DFT results

We ran PET-MAD-S 1.6 (machine-learned potential) on InAl2N2P [P3m1] and found that its G_H is 60.78 GPa, its Young's modulus (Voigt–Reuss–Hill average) is 156.7 GPa, its elastic constant C11 is 197.5 GPa, its elastic constant C12 is 69.90 GPa, its elastic constant C13 is 78.39 GPa and its elastic constant C33 is 280.1 GPa.
We ran SevenNet-l3i5 (machine-learned potential) on Li4Fe4PAs3 [#38] and found that its G_H is 22.35 GPa and its Young's modulus (Voigt–Reuss–Hill average) is 60.13 GPa.
We ran EAM (force field) on Co2Pd3PtNi2 [Amm2] and found that its G_H is 58.68 GPa, its Young's modulus (Voigt–Reuss–Hill average) is 159.3 GPa, its highest zone-center phonon frequency of the computed cell is 258.4 1/cm, its alloy formation enthalpy from the Cmmm parent compounds CoPt2Ni and CoPd2Ni is 6.253 meV per atom, its polycrystalline Poisson's ratio ν (Hill average) is 0.357 and its polycrystalline P-wave velocity is 4.694 km s⁻¹.
When SnSi2CGe2 [Cm] is calculated with PET-OMAD-S (machine-learned potential), the G_H is 47.02 GPa, the Young's modulus (Voigt–Reuss–Hill average) is 119.7 GPa, the polycrystalline Poisson's ratio ν (Hill average) is 0.272 and the Vickers hardness predicted by an empirical model is 7.101 GPa.
We ran PBE on CsRbO6Cl2 [R3m] and found that its G_H is 4.59 GPa, its Young's modulus (Voigt–Reuss–Hill average) is 11.75 GPa, its elastic constant C11 is 27.54 GPa, its elastic constant C12 is 10.61 GPa, its elastic constant C13 is 8.90 GPa and its elastic constant C33 is 5.91 GPa.
We ran SevenNet-0 (machine-learned potential) on MnFe6 [#12] and found that its G_H is 55.76 GPa, its Young's modulus (Voigt–Reuss–Hill average) is 146.0 GPa, its polycrystalline Poisson's ratio ν (Hill average) is 0.309, its polycrystalline P-wave velocity is 4.940 km s⁻¹, its S-wave velocity of the polycrystalline material is 2.596 km s⁻¹ and its Θ_D (elastic) is 386.5 K.
When Hf3Ge4Si2 [#21] is calculated with PET-OMat-S (machine-learned potential), the G_H is 71.13 GPa, the Young's modulus (Voigt–Reuss–Hill average) is 178.1 GPa and the highest zone-center phonon frequency of the computed cell is 312.7 1/cm.
We ran PET-OMat-S (machine-learned potential) on Rh2CoNiTiAl3 [#38] and found that its G_H is 48.18 GPa, its Young's modulus (Voigt–Reuss–Hill average) is 132.1 GPa, its highest zone-center phonon frequency of the computed cell is 398.0 1/cm, its polycrystalline Poisson's ratio ν (Hill average) is 0.371, its polycrystalline P-wave velocity is 5.748 km s⁻¹ and its S-wave velocity of the polycrystalline material is 2.605 km s⁻¹.
When Ga2Al2GeO8 [C2/m] is calculated with MACE-MPA-0+D3(BJ) (machine-learned potential), the G_H is 87.10 GPa, the Young's modulus (Voigt–Reuss–Hill average) is 220.0 GPa, the polycrystalline Poisson's ratio ν (Hill average) is 0.263, the polycrystalline P-wave velocity is 7.477 km s⁻¹, the S-wave velocity of the polycrystalline material is 4.242 km s⁻¹ and the Θ_D (elastic) is 643.3 K.
When HfZrSiGeO8 [P2] is calculated with PBE, the G_H is 62.50 GPa, the Young's modulus (Voigt–Reuss–Hill average) is 167.9 GPa, the highest zone-center phonon frequency of the computed cell is 837.6 1/cm and the alloy formation enthalpy from the C222 parent compounds HfZrSi2O8 and HfZrGe2O8 is 3.355 meV per atom.
When GeBiSbTe4 [#160] is calculated with optB88-vdW, the G_H is 18.72 GPa, the Young's modulus (Voigt–Reuss–Hill average) is 46.64 GPa, the elastic constant C11 is 67.21 GPa, the elastic constant C12 is 18.33 GPa, the elastic constant C13 is 20.43 GPa and the elastic constant C33 is 34.73 GPa.
In the lab, ZrN (Fm-3m) shows a shear modulus of 159 GPa (NaCl type), a Young's modulus of 510 GPa (fcc), a C11 of 471 GPa (295 K, neutron scattering), a C12 of 88 GPa (295 K, neutron scattering), a C44 of 138 GPa (295 K, neutron scattering) and a Poisson's ratio of 0.26. When cubic zirconium mononitride is calculated with PET-OMat-S (machine-learned potential), the G_H is 129.1 GPa, the Young's modulus (Voigt–Reuss–Hill average) is 328.1 GPa, the elastic constant C11 is 485.1 GPa, the elastic constant C12 is 115.6 GPa, the elastic constant C44 is 101.2 GPa and the polycrystalline Poisson's ratio ν (Hill average) is 0.271.
When ordered Na0.5Li0.5S [#12] is calculated with PET-OMat-S (machine-learned potential), the G_H is 16.35 GPa, the Young's modulus (Voigt–Reuss–Hill average) is 40.50 GPa, the polycrystalline Poisson's ratio ν (Hill average) is 0.239, the polycrystalline P-wave velocity is 4.844 km s⁻¹, the S-wave velocity of the polycrystalline material is 2.838 km s⁻¹ and the Θ_D (elastic) is 349.6 K.
We ran PET-MAD-S 1.6 (machine-learned potential) on TiWN [P3m1] and found that its G_H is 89.64 GPa, its Young's modulus (Voigt–Reuss–Hill average) is 242.2 GPa, its elastic constant C11 is 442.3 GPa, its elastic constant C12 is 180.2 GPa, its elastic constant C13 is 198.7 GPa and its elastic constant C33 is 395.6 GPa.
When Sc5InN6 [#12] is calculated with MACE-MPA-0+D3(BJ) (machine-learned potential), the G_H is 150.8 GPa, the Young's modulus (Voigt–Reuss–Hill average) is 363.5 GPa, the polycrystalline Poisson's ratio ν (Hill average) is 0.205, the polycrystalline P-wave velocity is 8.887 km s⁻¹, the S-wave velocity of the polycrystalline material is 5.411 km s⁻¹ and the Θ_D (elastic) is 791.1 K.
When AlB3P4 [#215] is calculated with SevenNet-l3i5 (machine-learned potential), the G_H is 85.29 GPa, the Young's modulus (Voigt–Reuss–Hill average) is 222.1 GPa, the alloy formation enthalpy from the F-43m parent compounds BP and AlP is 155.8 meV per atom, the polycrystalline Poisson's ratio ν (Hill average) is 0.302, the Vickers hardness predicted by an empirical model is 12.88 GPa and the polycrystalline P-wave velocity is 10.11 km s⁻¹.
When AuCu3Sn4 [#164] is calculated with SevenNet-l3i5 (machine-learned potential), the G_H is 18.26 GPa, the Young's modulus (Voigt–Reuss–Hill average) is 50.60 GPa, the elastic constant C11 is 90.82 GPa, the elastic constant C12 is 69.03 GPa, the elastic constant C13 is 58.47 GPa and the elastic constant C33 is 110.8 GPa.
When Fe7WNi2 [#38] is calculated with PET-OMat-S (machine-learned potential), the G_H is 62.63 GPa, the Young's modulus (Voigt–Reuss–Hill average) is 167.4 GPa, the highest zone-center phonon frequency of the computed cell is 303.1 1/cm, the alloy formation enthalpy from the Fmmm parent compounds Fe4Ni and W4Ni is 24.45 meV per atom, the polycrystalline Poisson's ratio ν (Hill average) is 0.337 and the polycrystalline P-wave velocity is 5.115 km s⁻¹.
When ordered SrSe0.25S0.75 [#221] is calculated with SevenNet-l3i5+D3(BJ) (machine-learned potential), the G_H is 26.86 GPa, the Young's modulus (Voigt–Reuss–Hill average) is 68.42 GPa, the highest zone-center phonon frequency of the computed cell is 192.3 1/cm, the alloy formation enthalpy from the Fm-3m parent compounds SrS and SrSe is 10.21 meV per atom, the polycrystalline Poisson's ratio ν (Hill average) is 0.274 and the polycrystalline P-wave velocity is 4.678 km s⁻¹.
When TiAlC2 [R-3m] is calculated with PET-OMAD-S (machine-learned potential), the G_H is 105.2 GPa, the Young's modulus (Voigt–Reuss–Hill average) is 277.5 GPa, the elastic constant C11 is 438.9 GPa, the elastic constant C12 is 176.5 GPa, the elastic constant C13 is 179.0 GPa and the elastic constant C33 is 356.2 GPa.
We ran PET-MAD-S 1.6 (machine-learned potential) on ordered In0.5Ga0.5N [#115] and found that its G_H is 77.26 GPa, its Young's modulus (Voigt–Reuss–Hill average) is 199.7 GPa, its alloy formation enthalpy from the F-43m parent compounds GaN and InN is 49.67 meV per atom, its polycrystalline Poisson's ratio ν (Hill average) is 0.293, its polycrystalline P-wave velocity is 6.317 km s⁻¹ and its S-wave velocity of the polycrystalline material is 3.421 km s⁻¹.
When LiMg2Ag3 [#164] is calculated with MACE-MPA-0 (machine-learned potential), the G_H is 17.95 GPa, the Young's modulus (Voigt–Reuss–Hill average) is 47.85 GPa, the highest zone-center phonon frequency of the computed cell is 290.6 1/cm, the alloy formation enthalpy from the Pm-3m parent compounds MgAg and LiAg is -4.383 meV per atom, the polycrystalline Poisson's ratio ν (Hill average) is 0.333 and the polycrystalline P-wave velocity is 3.497 km s⁻¹.
We ran EAM (force field) on TiMoAl4 [#12] (remark: doubtful: it relaxed to a cell whose proportions differ from the given one's by over 8%) and found that its G_H is 19.48 GPa and its Young's modulus (Voigt–Reuss–Hill average) is 52.41 GPa.
We ran SevenNet-0 (machine-learned potential) on LaLuRh6B4 [#191] and found that its G_H is 65.48 GPa, its Young's modulus (Voigt–Reuss–Hill average) is 177.1 GPa, its elastic constant C11 is 288.4 GPa, its elastic constant C12 is 154.3 GPa, its elastic constant C13 is 162.5 GPa and its elastic constant C33 is 259.8 GPa.